[GGA-PBEsol] Na₃OI (space group Pm3̄m, No. 221): volume = 20.4 Å³/atom
[SevenNet-l3i5 (machine-learned potential)] ZrSc₂N₃ (space group Immm, No. 71), -1% axial strain in the [010] direction: volume = 11.7 Å³/atom
[r²SCAN] Fe₃SnGe₂ (space group P6/mmm, No. 191): volume = 15.7 Å³/atom
[r²SCAN] WFe2Ni (space group P4/mmm), at 5 GPa: volume = 11.6 Å³/atom
[TM] Zr₄O (space group Pm3̄m, No. 221): volume = 18.7 Å³/atom
[GGA-PBEsol] ScAlN2 (space group I41/amd), at 4 GPa: volume = 9.7 Å³/atom
[GGA-PBEsol] rhombohedral TiBaO₃, at 4 GPa: volume = 12.3 Å³/atom [lab value: TiBaO3 (R3m) at ambient pressure: volume 12.85 Å³/atom (diffraction)]
[GGA-PBEsol] Al₂GaB₂As₅ (space group Imm2, No. 44): volume = 18.8 Å³/atom
[MACE-MPA-0 (machine-learned potential)] Ba2Sr2AsSbCl2 (space group P2/m): volume = 37.2 Å³/atom
[r²SCAN] AuNi₇ (space group Fm3̄m, No. 225): volume = 11.5 Å³/atom
[HSE] Mg5CdZn2O8 (space group P4/mmm): volume = 10.1 Å³/atom
[r²SCAN] B₃P₂Sb (space group P3m1, No. 156), (0001) plane strained biaxially by +0.75%: volume = 13.9 Å³/atom